Simulation summary

Within PBE0@PBE, a nanosheet of Pt3S2Te2Se2 is found to have a calculated band-gap energy of 1.8 eV.

Li4ZrS4 in I-42m was studied in r2SCAN, where its calculated band-gap energy equals 3.3 eV.

infinite-layer SrCuO2 in P4/mmm (under 2 GPa) was studied in HSE12s+SOC, where its calculated band-gap energy equals 0.0 eV. Experiment gives SrCuO2 (phase not stated) at ambient pressure an optical gap of 1.8 eV.

Within HSEsol, CaCuAsF in P4/nmm is found to have a calculated band-gap energy of 0.0 eV.

TiPt2S2Se4 in P3m1 (under 1.5 GPa) was studied in MS-PBEl, where its calculated band-gap energy equals 0.0 eV.

Within HSE06, BaLuP2O8 in P-3m1 ((0001) biaxial strain, ε = -1%) is found to have a calculated band-gap energy of 0.0 eV.

Ti3ZrC3 in Cmcm (on the lattice of Ti3VC3) was studied in HSE06, where its calculated band-gap energy equals 0.0 eV.

Within PBEsol, Sr2TiIrO6 in C2/m (using the Sr2HfIrO6 cell parameters) is found to have a calculated band-gap energy of 0.0 eV.

Within r²SCAN+D3(BJ), ZnGa2S4 in P-3m1 (using the ZnIn2S4 cell parameters) is found to have a calculated band-gap energy of 0.5 eV.

CrPt3 in P63/mmc (on the lattice of CrCo3) was studied in PBEsol+DMFT, where its calculated band-gap energy equals 0.0 eV.

Within vdW-DF-cx, Rb2AsGeH in P21/m is found to have a calculated band-gap energy of 0.3 eV.

2H-NbS2 (+2% [11-20] uniaxial strain) was studied in rev-vdW-DF2, where its calculated band-gap energy equals 0.0 eV. Experiment gives unstrained NbS2 (P63/mmc) a band gap of 0 eV (a metal, no gap).

Pb2SnHg2Se5 in I4mm was studied in HSE12s, where its calculated band-gap energy equals 0.0 eV.

Within HISS, PbGe3Se2Te2 in Fmm2 (on the lattice of Sn3PbSe2Te2) is found to have a calculated band-gap energy of 1.1 eV.

TaRe3S4Te4 in Pm was studied in optPBE-vdW, where its calculated band-gap energy equals 0.0 eV.

Within HSE06, RbTaP2O8 in C2/m is found to have a calculated band-gap energy of 5.0 eV.

Within PBEsol0, BeCd3TeS3 in Amm2 (using the BeHg3TeS3 cell parameters) is found to have a calculated band-gap energy of 2.5 eV.

NaHg2GaS4 in I-42m ((001) biaxial strain, ε = +0.75%) was studied in r2SCAN, where its calculated band-gap energy equals 1.1 eV.

Within HSE06, Fe3CoPdCu in P3m1 is found to have a calculated band-gap energy of 0.0 eV.

Within HISS, Sr2Pd2Ag in Immm is found to have a calculated band-gap energy of 0.0 eV.

Within r2SCAN, YZn2AlGa in Pma2 is found to have a calculated band-gap energy of 0.0 eV.

Within PBE0-1/3, C10H5ClF2N2OS in P-1 is found to have a calculated band-gap energy of 5.0 eV.

Within HSE06, AgAu3Al4O8 in R-3m is found to have a calculated band-gap energy of 2.0 eV.

Cs2SnCl3Br in I4mm was studied in LDA (VWN), where its calculated band-gap energy equals 1.4 eV.

TlSbF6 in R-3 was studied in HSE06, where its calculated band-gap energy equals 5.3 eV.

Within HSE06, Lu3PBi2 in P-3m1 ((0001) in-plane biaxial strain of -2.25%, no out-of-plane cell relaxation) is found to have a calculated band-gap energy of 0.0 eV.

TaNb5P6 in R3 was studied in LAK, where its calculated band-gap energy equals 0.0 eV.

dolomite CaMgC2O6 was studied in HSE06, where its calculated band-gap energy equals 7.2 eV.

C3I3N3 in R-3c (under 3 GPa) was studied in DD-r²SCANH, where its calculated band-gap energy equals 4.0 eV.

Al5P2As3 in I-4m2 was studied in r2SCAN, where its calculated band-gap energy equals 1.8 eV.

Within r²SCAN+rVV10, C10H6O6 in C2/c (under 4.5 GPa) is found to have a calculated band-gap energy of 2.2 eV.

Within LDA (VWN), Tl2O in R-3m (+1.5% uniaxial strain along [11-20], other dimensions held) is found to have a calculated band-gap energy of 0.5 eV.